Calculations on Ga₄As₂BiP (I4̄) ((110) biaxial strain, ε_∥ = +1.6%, ε_⊥ = 0) with HSE12s yield a calculated minimum direct energy gap of 0.482 eV, a strain energy per atom of 6.253 meV atom⁻¹ and a mean biaxial stress (tension positive) of 2.516 GPa. Calculations on NaLiBe₂P₂ (P3̄m1) with HSE yield a calculated minimum direct energy gap of 2.748 eV. With DD-RSH-CAM, we obtain for BeZn₃SSe₃ (P3m1) a calculated minimum direct energy gap of 3.504 eV. Calculations on Cd₄S₂SeTe (I4̄) with v2-sregTM yield a calculated minimum direct energy gap of 0.999 eV. Calculations on PbCdSn₂Se₄ (C2/m) with vdW-DF3-opt2 yield a calculated minimum direct energy gap of 0.443 eV. With HISS, we obtain for ZrHf2S2Se4 (C2) a calculated minimum direct energy gap of 2.296 eV. Calculations on Pb₃S₂Se (I4/mmm) (under 2 GPa) with HSE yield a calculated minimum direct energy gap of 0.676 eV. With HSE12, we obtain for Li₃Ta₂BiO₉ (P3̄m1) a calculated minimum direct energy gap of 4.335 eV. With GW (G0W0@r2SCAN), we obtain for ordered Cd₀.₅Zn₀.₅Te (Pmm2) ((001) biaxial strain, ε_∥ = +2%, ε_⊥ = 0) a calculated minimum direct energy gap of 1.741 eV. With v2-sregTM, we obtain for half-Heusler TiIrSb (+2.4% strain applied along the [110] axis) a calculated minimum direct energy gap of 1.666 eV. In experiments on unstrained TiIrSb (F-43m), the smallest direct gap is 2.4 eV (powder, diffuse reflectance). Calculations on Sc2InN3 (P-3m1) (at 4 GPa) with HSE yield a calculated minimum direct energy gap of 3.308 eV. Calculations on In3GaTe2SeS (Cm) (+6.75% shear strain between [001] and [010]) with r2SCAN+rVV10 yield a calculated minimum direct energy gap of 0.829 eV.